iron arsenide sulfide (FeAsS) (P21/c, No. 14) by AM05 => theoretical smallest direct gap 0.923 eV; vs observed: band gap = 0.78 eV
CuNbO3 (R-3c, No. 167) by SevenNet-0 (machine-learned potential) => bulk modulus 202 GPa
TaSiC2 (R3m) by r2SCAN => lowest optical phonon at the zone centre (negative if imaginary) 152.9 cm⁻¹
rock-salt carborundum (Fm-3m, No. 225) by PBE => volume 8.4 Å³ per atom; vs observed: SiC (R3m): volume = 10.33 Å³/atom (diffraction)
CaY6Ag (P-6m2, No. 187) by PBE+SOC => density of states within about 0.2 eV of the Fermi level 1.937 states/eV per atom
PtCo2Ni (P3m1, No. 156) by PBEsol => formation energy 0.02 eV per atom
titanium(III) oxide chloride (TiOCl), 2D sheet by AM05 => density of states within about 0.2 eV of the Fermi level 0.497 states/eV per atom
MnP-type nickel monogermanide by PBE => density of states within about 0.2 eV of the Fermi level 0.326 states/eV per atom
Lu2CoRu5B4 (Cmmm, No. 65), +1% biaxial strain in the (010) plane by AM05 => density of states within about 0.4 eV of the Fermi level 0.667 states/eV per atom, energy relative to the unstrained cell 3.347 meV/atom, mean in-plane stress, positive in tension 3.764 GPa
V2AsPO8 (I-4, No. 82) by PBEsol+U => magnetic moment 0.33 μB per atom
HfTiN2 (P4/mmm, No. 123) by PBEsol => elastic constant C13 118.7 GPa, elastic constant C33 630.8 GPa, elastic constant C44 141.0 GPa, Poisson's ratio (Hill average) 0.240, longitudinal speed of sound in a polycrystal 7.216 km/s, transverse speed of sound in a polycrystal 4.221 km/s
Ga4TeSe2S (R3m, No. 160), -2.25% uniaxial strain along [11-20] by LDA (remark: doubtful: the gap is so narrow that the bands may be crossed or inverted) => theoretical smallest direct gap 0.038 eV
GaSbSe2Te, 2D sheet, +4.5% biaxial strain in its plane by HSE06@PBE => theoretical smallest direct gap 1.012 eV
MoSi4C5 (P3m1, No. 156), -1.5% uniaxial strain along [0001] by PBEsol => lattice constant a 3.095 Å, lattice constant c 12.90 Å, density 4.166 g/cm³, mean distance to the nearest neighbour 1.894 Å, shortest distance from Mo to its first shell of neighbours 1.999 Å, longest distance from Mo to its first shell of neighbours 2.078 Å
CoNi2TiAl4 (Pmmm, No. 47), on the lattice of CoNi2CuAl4 by PBEsol => density of states within about 0.2 eV of the Fermi level 0.610 states/eV per atom
FeB-type titanium monosilicide, +1.6% uniaxial strain along [010] by PBEsol => density of states within about 0.2 eV of the Fermi level 0.295 states/eV per atom, energy relative to the unstrained cell 2.183 meV/atom, uniaxial stress, positive in tension 3.451 GPa
TlGeI3 (R3m, No. 160), +0.8% uniaxial strain along [0001] by GW (G0W0 from PBE) => theoretical smallest direct gap 1.508 eV
rutile TiO2 (P42/mnm) by PBEsol => lattice constant a 4.591 Å, lattice constant c 2.939 Å, density 4.281 g/cm³, mean distance to the nearest neighbour 1.942 Å; vs observed: a = 4.59 Å (tP6), density = 4.3 g/cm³ (rutile)
L10 titanium monoaluminide by WC => volume 15.9 Å³ per atom
Al4PAs3 (I-42m) by r2SCAN => density 3.395 g/cm³, mean distance to the nearest neighbour 2.410 Å, lattice constant a 5.625 Å, lattice constant c 11.25 Å, mean distance from the Al site to its 4 nearest neighbours 2.436 Å
Y2GaN3 (I4/mmm, No. 139) by PBEsol (remark: doubtful) => mean electronic relative permittivity 11.72
InGaO3 (C2/m, No. 12) by r2SCAN => theoretical smallest direct gap 2.091 eV; vs observed: band gap = 3.3 eV (β-Ga2O3 type, approximate)
Ga2Al2NP3 (Pm) by PET-MAD-S 1.6 (machine-learned potential) => bulk modulus 99 GPa
4H-GeC (P63mc), started as P63mc by r2SCAN => volume 11.9 Å³ per atom